DFT results

| Crystal | Symmetry | System | Method | Remark | Result | experimental value |
|---|---|---|---|---|---|---|
| TaSn3S6Se2 | - | neutral S vacancy (site 3 of 6) in a sheet, 36-atom cell | HSEsol | doubtful | work function 5.11 eV | - |
| TiSTe | P2/m | atomically thin sheet, 2 layers | HSE06+D3(BJ) | - | density of states within about 0.2 eV of the Fermi level 0.132 states/eV per atom | - |
| (100)-oriented ordered Mg0.5Cd0.25Zn0.25O surface | I-42m | 4.7 Å film | HSE06 | - | calculated smallest direct gap 0.983 eV | - |
| La2Ti13Se12 | C2/m | far pair | optPBE-vdW | doubtful: it includes the strain energy of another functional's geometry | interaction energy of the pair (negative for attraction) -1.296 eV | - |
| (001)-oriented LaZrCu surface | Cmcm | 9.9 Å film | PBEsol | - | work function 3.45 eV | - |
| MnFeBr4 | R-3m | neutral V_Br defect (next to 3 Fe), 24-atom cell | LDA | - | spin polarisation near the Fermi level -99.99 %; net spin moment of the cell 35 μB; largest spin moment on one atom 4.753 μB | - |
| Co2PtNi3 | Amm2 | - | HSE06 | doubtful: it includes the strain energy of another functional's geometry | formation energy -0.14 eV/atom | - |
| RbFeS2 | C2/m | - | PBEsol | - | lattice constant a 8.477 Å; lattice constant b 11.40 Å; lattice constant c 5.153 Å | - |
| Y8GaSb3Te4 | R-3m | neutral B_i defect, 32-atom cell | LDA | - | density of states within about 0.4 eV of the Fermi level 0.342 states/eV per atom | - |
| AgSbS2 | Pnma | - | LDA | - | calculated widest gap near the Fermi level 1.098 eV; calculated gap between filled and empty levels 1.098 eV | AgSbS2 (miargyrite, monoclinic, Cc): band gap 1.72 eV (powder, diffuse reflectance spectroscopy) |
| LiSr3Ru2O9 | P-3 | W substituting for Sr (site 1 of 2), 1 in 9 | PBEsol+DMFT | - | largest lasting moment of a d shell in the paramagnet 1.048 μB; largest instantaneous moment of a d shell 1.936 μB | - |
| ScAgF4 | P21/c | - | PBEsol | - | transverse speed of sound in a polycrystal 1.903 km/s; elastic Debye temperature 259.3 K | - |
| blue gold (AuIn2) | - | Ge_Au defect, 1 in 8 | HSEsol | - | density of states within about 0.4 eV of the Fermi level 0.303 states/eV per atom | - |
| (100)-oriented Cs3PtO4 surface | I4/mmm | 16.8 Å film | PBEsol | - | density of states within about 0.2 eV of the Fermi level 1.431 states/eV per atom | - |
| ordered W1.5Mo1.5Pt | P4mm | - | r2SCAN+SOC | - | density of states within about 0.4 eV of the Fermi level 0.761 states/eV per atom | - |
| ScWCr4 | F-43m | neutral Cr_Sc defect, 24-atom cell, from the pure elements | PBEsol | - | formation energy 1.19 eV | - |
| HfTa2Al2 | P4/mbm | - | PBEsol | - | bulk modulus 161 GPa | - |
| TiMoNi2Al4 | Pmm2 | neutral V_Ni defect (next to 6 Al, 4 Ni and 2 Ti), 32-atom cell, from the pure elements | PBEsol | - | formation energy 1.38 eV | - |
| Ta5Te2 | - | Nb_Ta defect (next to 13 Ta and 1 Te) in a sheet, 1 in 20 | r2SCAN+SOC | - | density of states within about 0.4 eV of the Fermi level 0.645 states/eV per atom | - |
| YMn3Al4O12 | Im-3 | Pb_Mn defect, 1 in 6 | r2SCAN | not the ground state; doubtful: the cells may be in different spin or electronic states, so their differences needn't come from the stated change | net spin moment of the cell 21 μB | - |
| Ca2Pt4Zn3Ga | P-4m2 | neutral Zn vacancy (4-fold site), 30-atom cell, from the pure elements | PBEsol | - | formation energy 1.37 eV | - |
| cotunnite-type CaF2 | - | neutral V_F defect (4-fold site), 24-atom cell | AK13 | - | calculated widest gap near the Fermi level 4.649 eV; calculated gap between filled and empty levels 3.876 eV | undoped CaF2 (Fm-3m): band gap 12.5 eV |
| Y2PdGe2 | P4/mbm | neutral Pd_Ge defect, 30-atom cell, from the pure elements | PBEsol | - | formation energy 0.63 eV | - |
| Fe8Co5Ni3 | P4mm | - | r2SCAN+rVV10 | - | density of states within about 0.4 eV of the Fermi level 0.745 states/eV per atom; spin polarisation near the Fermi level -63.49 %; largest spin moment on one atom 3.134 μB | - |
| TiNi5 | - | slab model of the (010) surface, about 10 Å thick, with Pd for the outermost Ni | PBEsol | - | work function 4.81 eV | - |
| Sc2PBi | R-3m | - | r2SCAN | - | density of states within about 0.2 eV of the Fermi level 0.291 states/eV per atom; mean Fermi velocity 5.299 10⁵ m/s | - |
| Sr2Pd4As3 | C2 | neutral B_i defect, 36-atom cell | PBEsol | doubtful | density of states within about 0.4 eV of the Fermi level 0.416 states/eV per atom | - |
| BaBiBO4 | C2/m | (110) surface, 9.5 Å film | r2SCAN | - | ionization potential 5.42 eV | - |
| Sr2Zr3O8 | C2/m | S_O defect (site 1 of 3), 1 in 16 | DD-r2SCANH | - | calculated widest gap near the Fermi level 6.003 eV; calculated gap between filled and empty levels 6.003 eV | - |
| (110)-oriented NiGe2 surface | Fm-3m | 10.0 Å film | PBEsol | - | calculated band gap 0.00 eV | - |
| Ti2AgAl5 | P4/mmm | Ge substituting for Al (next to 8 Al and 4 Ti), 1 in 20 | r2SCAN | - | lattice constant a 4.018 Å; lattice constant c 7.806 Å; mean distance from the doped site to its 12 nearest neighbours 2.839 Å; change in volume per atom -0.089 % | - |
| ordered SrSi0.25Ge0.75 | Pmm2 | - | r2SCAN+rVV10 | - | density of states within about 0.4 eV of the Fermi level 0.360 states/eV per atom | - |